## Rb2GeClBr3 [Immm]
PBEsol results
me*: 0.16 m_0

## PbHg4S3Se2 [C2/m], using the PbCd4S3Se2 cell parameters
PBEsol results
density of states within about 0.2 eV of the Fermi energy: 0.181 states/eV per atom

## TaNi7 [Fm-3m], uniaxial strain ∥ [110]: -3%
r2SCAN-L results
density of states within about 0.2 eV of the Fermi energy: 1.042 states/eV per atom

## Zr4Ti4CdAg3 [I4mm]
SOGGA results
density of states within about 0.4 eV of the Fermi energy: 0.915 states/eV per atom

## Sr2Ta2O7 [Cmc21], +2% biaxial strain in the (001) plane
PBEsol results
average volume per atom: 14.3 Å3/atom
experimental value: unstrained Sr2Ta2O7 (Cmc21): volume = 13.84 Å³/atom (diffraction)

## TaRh [Pmma]
r²SCAN results
formation energy per atom: -0.47 eV/atom

## NbNi3 [P21/m]
PBEsol results
average volume per atom: 11.9 Å3/atom
experimental value: NbNi3 (Pmmn): volume = 12.44 Å³/atom (diffraction)

## α-germanium(II) selenide [Pnma]
LDA results
theoretical energy gap: 0.76 eV
experimental value: band gap = 1.13 eV (single crystal, room-temperature absorption)

## CrMnO2F2 [Cmmm]
optB88-vdW+U results
largest atomic spin magnetic moment: 3.863 μB

## CoNi2Sn8 [P-1]
PBEsol results
remark: without LO-TO splitting
highest phonon wavenumber at q = 0 (without LO–TO splitting): 274 cm⁻¹

## Al2Se3S2 [Cm], +1% uniaxial strain along [010]
PBEsol results
average volume per atom: 22.3 Å3/atom

## Au2CdGeS4 [Pmn21], (100) in-plane biaxial strain of -1.6%
HSE06 results
theoretical energy gap: 2.02 eV

## ordered Sc2GeTe0.25Se0.75 [R-3m]
PBEsol results
remark: without LO-TO splitting
highest phonon wavenumber at q = 0 (without LO–TO splitting): 279 cm⁻¹

## Ta2CrRu [Fm-3m]
LDA results
formation energy per atom: -0.25 eV/atom

## cadmium metastannate [R-3c]
LAK results
theoretical energy gap: 1.82 eV
experimental value: CdSnO3 (Pnma): band gap = 3.0 eV (powder)

## dilead silicate [Pnma]
SCAN results
me*: 0.98 m_0

## TaW3S4Te4 [Pm]
PET-OMat-S (machine-learned potential) results
remark: doubtful: it includes the strain energy of another functional's geometry
formation energy per atom: -0.47 eV/atom

## ordered Ga0.375Al0.625P0.875As0.125 [R3m], (0001) in-plane biaxial strain of +1.5%
HSE06 results
average volume per atom: 21.2 Å3/atom

## ordered In0.25Al0.75As0.25P0.25Sb0.5 [I212121]
HSE06 results
theoretical energy gap: 1.65 eV

## xenon [Im-3m], under 1.5 GPa
HISS results
theoretical energy gap: 7.93 eV
experimental value: Xe (Fm-3m) at ambient pressure: optical gap = 8.36 eV (n=1 exciton in VUV absorption)

## YAlGeO5 [Pbam], +4.5% (010) biaxial strain, out-of-plane dimension fixed
PBEsol results
E_strained − E_unstrained: 50.12 meV/atom
mean in-plane stress σ∥ (positive = tensile): 15.13 GPa

## In3Se4 [R-3m], under 1 GPa
rVV10 results
density of states within about 0.2 eV of the Fermi energy: 0.186 states/eV per atom

## wurtzite CdTe [P63mc]
PET-MAD-S 1.6 (machine-learned potential) results
elastic tensor component C44: 10.95 GPa
isotropic Poisson ratio (VRH): 0.343
longitudinal sound velocity vl (polycrystalline): 3.138 km s⁻¹
polycrystalline transverse sound velocity: 1.532 km s⁻¹
Debye temperature (elastic): 156.3 K
experimental value: CdTe (F-43m): Poisson's ratio = 0.4, longitudinal speed of sound = 3.08 km/s, Debye temperature = 160 K (calorimetric, limit T to 0 K); CdTe (zincblende, F-43m): transverse speed of sound = 1.7 km/s (300 K)

## Li2PbSnS2Se2 [P2]
vdW-DF-cx results
theoretical Eg (direct): 1.961 eV

## HfNbS4 [P2/m]
LDA results
theoretical energy gap: 0.00 eV

## NaBiTa2O6 [Fm-3m]
MACE-MPA-0 (machine-learned potential) results
longitudinal sound velocity vl (polycrystalline): 5.735 km s⁻¹
polycrystalline transverse sound velocity: 2.865 km s⁻¹
Debye temperature (elastic): 406.0 K

## LiMgAl4 [F-43m]
MACE-MPA-0 (machine-learned potential) results
remark: without LO-TO splitting
highest phonon wavenumber at q = 0 (without LO–TO splitting): 280 cm⁻¹

## YOI [P4/nmm], on the lattice of PuOI
HISS results
theoretical Eg (direct): 4.992 eV

## Fe2Pt5Zn [I4/mmm]
MACE-MPA-0 (machine-learned potential) results
polycrystalline shear modulus in the Voigt-Reuss-Hill approximation: 73.82 GPa
E_VRH: 198.1 GPa
elastic tensor component C11: 266.9 GPa
elastic tensor component C12: 173.2 GPa
elastic tensor component C13: 179.3 GPa
elastic tensor component C33: 285.5 GPa

## Hf3InO [Cmcm], (001) in-plane biaxial strain of -1.5%
PBEsol results
average volume per atom: 17.0 Å3/atom

## ScHf2Fe9 [R-3m]
OFR2 results
remark: doubtful: it includes the strain energy of another functional's geometry
formation energy per atom: -0.19 eV/atom

## Sc3AsSeS [Imm2], (001) in-plane biaxial strain of -0.5%
MS-B86bl results
density of states within about 0.2 eV of the Fermi energy: 0.446 states/eV per atom
E_strained − E_unstrained: 0.777 meV/atom
mean in-plane stress σ∥ (positive = tensile): -0.885 GPa